Computed values

With PBE+D3(BJ), we obtain for LiCu7O4 in C2/m a conduction-band effective mass of 3.00 m_0. Calculations on fcc Pt with LDA yield a second-order elastic constant C44 of 83.20 GPa. As measured, it has a C44 of 76.5 GPa (single crystal, 300 K). Calculations on Ag2AuSn in #25 with PBE (remark: doubtful: it includes the strain energy of another functional's geometry) yield a formation enthalpy of -0.04 eV per atom. Calculations on MgLuIn3Zn3 in #115 with PET-OMat-S (machine-learned potential) yield a bulk modulus B_0 of 49 GPa. With r2SCAN, we obtain for BeZn3S4 in #160 a harmonic mean of the directional hole effective masses of 0.457 m_0. With r2SCAN, we obtain for HfZr3CN3 in #160 (+0.5% strain applied along the [1-100] axis) a cell volume per atom of 12.2 Å^3/atom. Calculations on W2MoGe3Si3 in #107 ((001) in-plane biaxial strain of +2%, no out-of-plane cell relaxation) with PBEsol yield an energy relative to the unstrained structure of 16.61 meV atom⁻¹ and an avg. in-plane stress (+ = tension) of 9.204 GPa. With LDA, we obtain for ScInGa2O6 in R3 (-1% biaxial strain in the (0001) plane) an energy relative to the unstrained structure of 2.947 meV atom⁻¹ and an avg. in-plane stress (+ = tension) of -4.225 GPa. Calculations on NiCu2 in Fm-3m with PBEsol (remark: doubtful: differences from other cells or methods may come from unequal k-meshes, smearings or other settings) yield a wavenumber of the lowest-lying optical phonon at the Brillouin zone centre (negative if imaginary) of 190.5 cm⁻¹. With PBEsol, we obtain for SrSnO3 in #127 (-2.25% (001) biaxial strain) a calculated electronic band gap of 1.56 eV. Measurements on unstrained SrSnO3 (Pnma) find a band gap of 3.9 eV (powder, 295 K, UV-Vis-NIR reflectance). Calculations on antifluorite Na2Se in Fm-3m (+2% biaxial strain in the (110) plane, other dimensions held) with PBEsol yield a conduction-band effective mass of 0.23 m_0. With WC, we obtain for AlB5N3P3 in #38 a calculated electronic band gap of 0.00 eV.